Computed values

## FrSbPo2 in R-3m
r2SCAN+rVV10 results
shear modulus G: 14 GPa
Young's modulus: 35 GPa

## TaW3O8 in P3m1
r2SCAN meta-GGA results
shear modulus G: 137 GPa
Young's modulus: 343 GPa

## WRe2Ni in Cmcm
r2SCAN meta-GGA results
shear modulus G: 134 GPa
Young's modulus: 354 GPa

## rubidium peroxide (Rb2O2) in P-62m
r2SCAN meta-GGA results
shear modulus G: 12 GPa
Young's modulus: 33 GPa

## Bi2ZnO2Cl4 in P-4m2
r2SCAN+rVV10 results
shear modulus G: 24 GPa
Young's modulus: 59 GPa

## titanite-type CaSi2O5 in C2/c
r2SCAN meta-GGA results
shear modulus G: 76.7 GPa
Young's modulus: 202 GPa

## chalcopyrite-type NaPN2
GGA-PBE results
shear modulus G: 86 GPa
Young's modulus: 211 GPa

## LiNi4CuSi2 in P4/mmm
r2SCAN meta-GGA results
shear modulus G: 55 GPa
Young's modulus: 151 GPa

## Zr2Ga7Ge in Imm2, no spin
GGA-PBE results
shear modulus G: 42 GPa
Young's modulus: 109 GPa

## AgIn3As2Te2 in Pmc21
r2SCAN+rVV10 results
shear modulus G: 16.6 GPa
Young's modulus: 44.9 GPa

## LuMgBC2 in C2/m
r2SCAN meta-GGA results
shear modulus G: 61 GPa
Young's modulus: 156 GPa

## tantalum digermanide (TaGe2) in I4/mmm
r2SCAN meta-GGA results
shear modulus G: 134 GPa
Young's modulus: 315 GPa

## Eu2H3Br in P-3m1
r2SCAN meta-GGA results
shear modulus G: 26 GPa
Young's modulus: 66 GPa

## hexagonal titanium diboride
r2SCAN meta-GGA results
shear modulus G: 266 GPa
Young's modulus: 596 GPa
measured: shear modulus 237 GPa (ceramic), Young's modulus 551 GPa (hexagonal, ceramic, hot pressed)

## tin(II) sulfide (SnS) in P2_13
r2SCAN meta-GGA results
shear modulus G: 9 GPa
Young's modulus: 23 GPa
measured: SnS (Pnma): shear modulus 23.1 GPa (at room temperature, from the speeds of sound, on a sintered polycrystal), Young's modulus 39.6 GPa (ultrasonic pulse echo)

## NdPd4Sb12 in Im-3
r2SCAN meta-GGA results
shear modulus G: 19 GPa
Young's modulus: 53 GPa